Calculated properties

When hexagonal MnPd5 (space group P-62m) is calculated with r²SCAN, the maximum on-site magnetic moment is 4.23 Bohr magnetons, the magnetic polarization J is 0.73 T, the absolute spin polarisation at the Fermi level is 49 % and the energetic preference for ferromagnetism over the lowest-lying alternative ordering is 6 meV per magnetic atom.

When the (011) face of gasparite-(La) (lanthanum arsenate) is calculated with r2SCAN+rVV10, the CBM depth below vacuum (semi-local functional) is 2.53 eV and the E_vac − E_VBM (semilocal DFT) is 7.64 eV.

We ran HSE06 on monoclinic Ca2TaMoO6 (space group P2_1/m) and found that its calculated min. direct gap is 2.37 eV, its density ρ is 6.19 g cm⁻³ and its E_compound − E_competing phases is 31 meV per atom.

We ran r²SCAN on tetragonal Ru4Al3B2 (space group P4/mmm) and found that its density ρ is 7.99 g cm⁻³, its E_compound − E_competing phases is -50 meV per atom, its crystal binding energy relative to isolated atoms is 6.01 eV/atom and its total DOS at the Fermi energy is 0.25 per eV per atom.

When cubic Lu2Ni21B6 (space group Fm-3m) is calculated with r²SCAN, the formation energy from the elements is -0.34 eV/atom.

When the (031) face of orthorhombic YPdSi (space group Pmmn) is calculated with r²SCAN, the γ_surf is 1.44 J/m².

We ran r2SCAN+rVV10 on monoclinic VGa15Bi8P8 (space group C2) and found that its G-modulus is 36 GPa and its elastic modulus (E) is 91 GPa.

When the (211) face of tetragonal diiron boride (space group I4/mcm) is calculated with RPBE, the γ_surf is 2.36 J/m².

We ran r²SCAN on the (110) face of orthorhombic Ta2Ni5 (space group Ibam) (remark: on (110), next to Ni) and found that its energy barrier for CH4 dissociation from the molecularly adsorbed state (r²SCAN) is 0.75 eV, its dissociative adsorption barrier of gas-phase CH4 (r2SCAN) is 0.623 eV, its final-state energy for CH4 dissociation onto adjacent sites (r2SCAN) is -0.06 eV and its r²SCAN transition state energy for dissociative chemisorption of CH4 is 0.62 eV.

We ran r²SCAN on the (110) face of orthorhombic CuNiPdO4 (space group Imma) and found that its workfunction is 5.71 eV.

When Sr2Ir (space group Fm-3m) is calculated with r²SCAN, the atomic volume is 31.2 Å^3/atom.

When monoclinic tricalcium tungstate (space group P2_1/c) is calculated with HSE06, the atomic volume is 12.9 Å^3/atom. Experimentally, it has a volume of 12.91 Å³/atom (diffraction).

We ran r²SCAN on Cu2CdO4 (space group I41/a) (gap: HSE06, wavelength: 589, thickness: 500) and found that its calculated Kane parameter Ep for the transition across the lowest direct bandgap is 0.00 eV.

When monoclinic HfTeO5 (space group C2/c) (ion: O, by: vacancy, directions: 3) is calculated with a learned potential (on structures that it relaxed and DFT didn't), the 3D percolation barrier for oxygen vacancy hopping, computed with a machine-learning force field (MLFF) is 2.38 eV.

When orthorhombic HfSnO4 (space group Cmmm) is calculated with r2SCANh, the atomic volume is 12.3 Å^3/atom.

We ran r²SCAN on the (103) face of orthorhombic ZrNb2C2 (space group Immm) and found that its γ_surf is 2.15 J/m².